Calculated properties

Crystal & Space group & System & Method & Result & measured \\
\hline
scandium monotelluride & #194 & at a pressure of 1.5 GPa & r2SCAN & lattice constant a 4.099 Å; lattice constant c 13.68 Å; density 5.761 g/cm³; mean distance to the nearest neighbour 2.898 Å; shortest distance from Sc to its first shell of neighbours 2.876 Å; longest distance from Sc to its first shell of neighbours 2.963 Å & ScTe (P63/mmc) at ambient pressure: a = 4.097, c = 13.602 Å (293 K, diffraction); ScTe (hexagonal, P63/mmc) at ambient pressure: density 5.65 g/cm³ (298 K) \\
Pt$_5$Au & #123 & - & r2SCAN & lattice constant a 2.810 Å; lattice constant c 11.89 Å; density 20.75 g/cm³; mean distance to the nearest neighbour 2.778 Å; shortest distance from Pt to its first shell of neighbours 2.769 Å; longest distance from Pt to its first shell of neighbours 2.873 Å & - \\
TaIr$_2$Cu & #139 & - & r2SCAN & lattice constant a 4.013 Å; lattice constant c 7.176 Å; density 18.07 g/cm³; mean distance to the nearest neighbour 2.692 Å & - \\
In5AlP6 & P-4m2 & - & r2SCAN & lattice constant a 4.123 Å; lattice constant c 17.50 Å; density 4.391 g/cm³; mean distance to the nearest neighbour 2.514 Å & - \\
HfZr$_2$Se$_3$S$_3$ & #1 & - & r2SCAN+D3(BJ) & lattice constant a 6.065 Å; lattice constant b 6.432 Å; lattice constant c 6.433 Å; density 5.302 g/cm³; mean distance to the nearest neighbour 2.586 Å & - \\
silicon diselenide & #20 & - & r2SCAN & lattice constant a 5.713 Å; lattice constant b 11.31 Å; lattice constant c 10.67 Å; density 3.583 g/cm³; mean distance to the nearest neighbour 2.285 Å & SiSe2 (Ibam): density 3.65 g/cm³ \\
Li$_4$CdN$_2$ & #166 & - & r2SCAN & lattice constant a 3.599 Å; lattice constant c 20.49 Å; density 3.645 g/cm³; mean distance to the nearest neighbour 2.047 Å & - \\
Sr$_2$PtAl & #160 & +1% axial strain in the [11-20] direction & r2SCAN & lattice constant a 4.327 Å; lattice constant c 25.09 Å; density 4.828 g/cm³; mean distance to the nearest neighbour 2.892 Å; shortest distance from Al to its first shell of neighbours 2.500 Å; longest distance from Al to its first shell of neighbours 2.512 Å & - \\
lime (calcium oxide) & - & - & r2SCAN & lattice constant a 4.809 Å; density 3.348 g/cm³; mean distance to the nearest neighbour 2.405 Å; mean distance from Ca to its 6 nearest neighbours 2.405 Å & a = 4.81 Å (cubic, powder, 298 K, X-ray diffraction), density 3.4 g/cm³ (lime, cubic) \\
beta-vanadium pentoxide & #11 & -1.2% axial strain in the [100] direction & r2SCAN+D3(BJ) & lattice constant a 6.192 Å; lattice constant b 3.544 Å; lattice constant c 7.108 Å; density 3.873 g/cm³; mean distance to the nearest neighbour 1.688 Å; shortest distance from O to its first shell of neighbours 1.559 Å & V2O5 (beta, monoclinic high-pressure polymorph, P21/m): a = 7.114 Å (powder, crystal structure data from earlier work, on the paper's own axes); unstrained V2O5 (Pmmn): density 3.36 g/cm³ (293 K) \\
bismuth oxysulfide & #164 & -2% isotropic strain within the (0001) plane & HSE06 & lattice constant a 3.874 Å; lattice constant c 6.904 Å; density 8.919 g/cm³; mean distance to the nearest neighbour 2.467 Å; shortest distance from Bi to its first shell of neighbours 2.347 Å; longest distance from Bi to its first shell of neighbours 2.356 Å & - \\
anti-ThCr2Si2-type Gd$_2$BiO$_2$ & - & - & PBEsol & lattice constant a 3.871 Å; lattice constant c 13.49 Å; density 9.127 g/cm³; mean distance to the nearest neighbour 2.502 Å; shortest distance from Gd to its first shell of neighbours 2.243 Å; longest distance from Gd to its first shell of neighbours 2.243 Å & a = 3.918 Å (powder) \\